Calculated properties

[HSE06+D3(BJ)] nickel selenide (NiSe2) in P-3m1, +2.4% (0001) biaxial strain: atomic volume = 17.1 Å3/atom; vs experiment: unstrained NiSe2 (Pa-3): volume 17.65 Å³/atom (diffraction)
[DFT (PBEsol)] tantalum vanadium iridium oxide (TaVIr2O8) in Immm, -0.5% (001) biaxial strain: atomic volume = 10.6 Å3/atom
[DFT (PBEsol)] La2RuPd intermetallic in Fm-3m: atomic volume = 22.5 Å3/atom
[PET-MAD-S 1.6+D3(BJ) (machine-learned potential)] ScHAt2 in P6_3/mmc: atomic volume = 25.0 Å3/atom
[SOGGA] magnesium copper zinc oxide (MgCuZn3O5) in Imm2: atomic volume = 11.7 Å3/atom
[SevenNet-l3i5 (machine-learned potential)] Ga2Al2As2PSb in P2: atomic volume = 24.5 Å3/atom
[hybrid DFT (HSE06)] Ga4PAs2Sb in R3m: atomic volume = 23.7 Å3/atom
[PET-OMat-S+D3(BJ) (machine-learned potential)] lithium silver selenide (LiAgSe) in Cmme: atomic volume = 20.6 Å3/atom
[MACE-MPA-0 (machine-learned potential)] CaFe2HfO6 in R3 (remark: not the ground state): atomic volume = 11.9 Å3/atom
[hybrid DFT (HSE06)] Ba3Au2Zn2As4 in P-3m1: atomic volume = 26.2 Å3/atom
[DFT (LDA)] TaW5 in Cmmm: atomic volume = 15.7 Å3/atom
[PBEsol+D3] Cd5S2Te3 in Imm2: atomic volume = 29.3 Å3/atom
[hybrid DFT (HSE06)] InCuHgSiS4 in I-4: atomic volume = 22.6 Å3/atom
[r2SCAN+rVV10] TaRuAl intermetallic in Imma: atomic volume = 15.1 Å3/atom
[rigid-ion Morse (force field)] zirconium titanium oxide (ZrTi2O6) in Cm (remark: doubtful): atomic volume = 11.8 Å3/atom
[PET-OMAD-S (machine-learned potential)] TiRuAl2 in F-43m: atomic volume = 14.3 Å3/atom